Computed values

## Sc3IrO6 (space group No. 148), Y dopant on a Sc site (Y_{Sc}), site fraction 1/12
GW (G0W0@r²SCAN) results
calculated widest gap near the Fermi level: 3.900 eV
calculated gap between filled and empty levels: 3.900 eV

## MgBeSi2P4 (space group I-4), Sb substituting for Si (site 2 of 2), 1 in 10
PBE0 results
calculated widest gap near the Fermi level: 1.406 eV
calculated gap between filled and empty levels: 0.189 eV
net spin moment of the cell: 1 μB
largest spin moment on one atom: 0.096 μB

## α-Si3N4 (space group P31c), Pt substituting for Si (site 1 of 2), 1 in 12
HISS results
calculated widest gap near the Fermi level: 2.254 eV
calculated gap between filled and empty levels: 2.254 eV
experimental value: undoped Si3N4 (P31c): optical gap 5.6 eV (powder, diffuse reflectance edge)

## ordered InTe0.375Se0.5S0.125 (space group No. 156), neutral Te monovacancy (V_{Te}) (site 3 of 3), supercell size: 48 atoms
HISS+SOC results
calculated widest gap near the Fermi level: 0.828 eV
calculated gap between filled and empty levels: 0.828 eV

## HgZn5S3Se3 (space group No. 25)
GW (G0W0@PBEsol) results
calculated widest gap near the Fermi level: 1.648 eV
calculated gap between filled and empty levels: 1.648 eV

## Al6P5As (space group No. 21), S dopant on an As site (S_{As}), site fraction 1/6
DFT-PBEsol results
calculated widest gap near the Fermi level: 1.317 eV
calculated gap between filled and empty levels: 0.000 eV

## NaLaTi2O6 (space group No. 146), neutral Ti antisite on the Na site (Ti_{Na}), supercell size: 40 atoms
r²SCAN+D3(BJ) results
calculated widest gap near the Fermi level: 2.545 eV
calculated gap between filled and empty levels: 0.000 eV

## willemite (Zn2SiO4), Al dopant on a Zn site (Al_{Zn}) (site 1 of 2), site fraction 1/12
DFT-HSE06 results
calculated widest gap near the Fermi level: 4.584 eV
calculated gap between filled and empty levels: 0.000 eV
experimental value: undoped Zn2SiO4 (willemite, R-3): band gap 5.4 eV